First-principles data

PBE predicts that InGa₃Al₂P₆ (P3m1) has a calculated Eg^dir of 1.116 eV.
HSE06 predicts that SnF2 (P41212) (-1.6% uniaxial strain along [100]) has a calculated Eg^dir of 4.962 eV.
r2SCAN gives YAlO3 (R32) (+2% biaxial strain in the (0001) plane) a calculated Eg^dir of 4.452 eV.
GW (G0W0 from PBEsol) predicts that CaCdF₄ (P4/mmm) (-0.8% biaxial strain in the (100) plane) has a calculated Eg^dir of 7.202 eV.
PBEsol gives MgCaO₂ (P3m1) a calculated Eg^dir of 2.878 eV.
HSE06@PBE predicts that ordered Hf₀.₅Zr₀.₅O₂ (Pc) (+2.25% uniaxial strain along [001]) has a calculated Eg^dir of 5.827 eV.
PBE+D3(BJ) predicts that Ag₂BiO₃ (Pc) has a calculated Eg^dir of 0.806 eV. As measured, Ag2BiO3 (Pnn2) has an optical gap of 1.25 eV (roughly, at an unstated temperature, by spectroscopic ellipsometry, on a polycrystal).
r2SCAN predicts that mawbyite (H₂PbFe₂As₂O₁₀) (spins alternating (110) planes) has a calculated Eg^dir of 1.397 eV.
LDA predicts that Ge₂Sc₂Te₅ (P3̄m1) (+2% biaxial strain in the (0001) plane, other dimensions held) has a calculated Eg^dir of 0.719 eV.
PBEsol gives LiAgF₂ (Pmn2₁) a calculated Eg^dir of 1.547 eV.
HSE06 predicts that HgTe (P3₂21) has a calculated Eg^dir of 0.970 eV. In experiments on HgTe (zincblende, F-43m), the band gap is 0.0 eV (298 K, zero-gap, direct).
LDA (VWN) gives KScO₂ (I4₁/amd) a calculated Eg^dir of 2.526 eV.
LAK predicts that Ti₅Pt₅Ge₃Si₂ (R3m) (+2.4% biaxial strain in the (0001) plane) has a calculated Eg^dir of 1.541 eV.
PBEsol predicts that cuprite (Cu₂O) has a calculated Eg^dir of 0.593 eV. Experiment gives it a band gap of 2.17 eV (cuprite).
r2SCAN gives ordered Hf₀.₅Ti₀.₅O₂ (Pmmm) a calculated Eg^dir of 2.314 eV.
HSE06@PBE predicts that Sn6S5Se (P-3m1) has a calculated Eg^dir of 0.197 eV.
HSE06@PBE gives wurtzite AlP (P6₃mc) a calculated Eg^dir of 3.231 eV. In experiments on AlP (cubic, F-43m), the smallest direct gap is 3.6 eV (4.2 K, at Γ point).
HSEsol predicts that Sn2SiN4 (Fd-3m) has a calculated Eg^dir of 2.761 eV.
AM05 gives ordered In₀.₅Ga₀.₅Se (P6̄m2) a calculated Eg^dir of 0.375 eV.
PBE+SOC predicts that rock-salt InN (Fm3̄m) (remark: doubtful: the gap is so narrow that the bands may be crossed or inverted) has a calculated Eg^dir of 0.844 eV. Experimentally, InN (P63mc) has a band gap of 0.7 eV (photoluminescence).
WC predicts that RbLuSe₂ (R3̄m) (+3% uniaxial strain along [0001], other dimensions held) has a calculated Eg^dir of 2.133 eV.
PBE0@PBE gives LaTaO₄ (P4̄m2) a calculated Eg^dir of 5.098 eV.
PBEsol+D3(BJ) gives CaSO₄ (F4̄3m) a calculated Eg^dir of 5.466 eV.
HSE06 predicts that AlB3As4 (P-43m) (-4.5% biaxial strain in the (001) plane, other dimensions held) has a calculated Eg^dir of 1.305 eV.